Simulation summary

Ge13C (I-4m2), +2% biaxial strain in the (001) plane by HSE => ΔE vs. the undeformed cell 7.786 meV per atom, mean in-plane normal stress in the tension-positive convention 2.861 GPa
InTi<sub>3</sub>C (Cmmm), on the lattice of Ti3InN by DFT-LDA => near-Fermi-level density of states (DOS, window half-width ≈ 0.2 eV) 0.524 states/eV per atom
CdBeSe<sub>2</sub> (Pmn2<sub>1</sub>) by GGA-PBEsol => atomic volume 21.7 A^3/atom
In<sub>4</sub>B<sub>2</sub>As<sub>3</sub>Sb<sub>3</sub> (P3m1), on the lattice of Ga4B2As3Sb3 by GGA-PBEsol => near-Fermi-level density of states (DOS, window half-width ≈ 0.4 eV) 0.243 states/eV per atom
wolframite-type MoMgO<sub>4</sub> by optB88-vdW => theoretical energy band gap 2.53 eV [measured: MoMgO4 (C2/m): band gap = 4.97 eV (single crystal, optical absorption edge)]
ordered Sn<sub>0.25</sub>Si<sub>0.75</sub> (P-3m1) by HSE => theoretical energy band gap 0.47 eV
V<sub>2</sub>MgO<sub>6</sub> (C2/m) by r²SCAN => atomic volume 13.0 A^3/atom [measured: volume = 11.28 Å³/atom (diffraction)]
Co<sub>4</sub>Ca<sub>2</sub>B<sub>4</sub>ON (Cmmm), +2.4% uniaxial strain along [100], other dimensions held by CHGNet 0.3.0 (machine-learned potential) => ΔE vs. the undeformed cell 4.163 meV per atom, applied uniaxial stress (σ > 0 for tension) 5.348 GPa
SnSc<sub>2</sub>Te (R3m) by r²SCAN (remark: doubtful) => phonon-induced electrical resistivity parallel to the basal plane at 300 K 44.17 micro-ohm cm, c-axis electron-phonon resistivity at 300 K 38.77 micro-ohm cm, electron-phonon mass enhancement parameter λ 0.145, electron MFP at 300 K 14.42 nm
BiScO<sub>3</sub> (Cc), -1.5% biaxial strain in the (100) plane by HISS+SOC => theoretical energy band gap 3.87 eV
TiGeTe (P4/nmm) by MACE-MPA-0 (machine-learned potential) => single-crystal elastic constant C44 73.48 GPa, Poisson's ratio ν<sub>H</sub> in the Hill approximation 0.169, longitudinal sound speed in the polycrystalline material 5.040 km s⁻¹, aggregate shear-wave velocity V<sub>S</sub> 3.182 km s⁻¹, Debye temperature Θ<sub>D</sub> from the average sound velocity 388.0 K
Nb2MoS5Se (Cm) by r2SCAN+D3(BJ) => minimum optical phonon frequency ω<sub>min</sub> at the Γ point (imaginary modes negative) 101.5 1/cm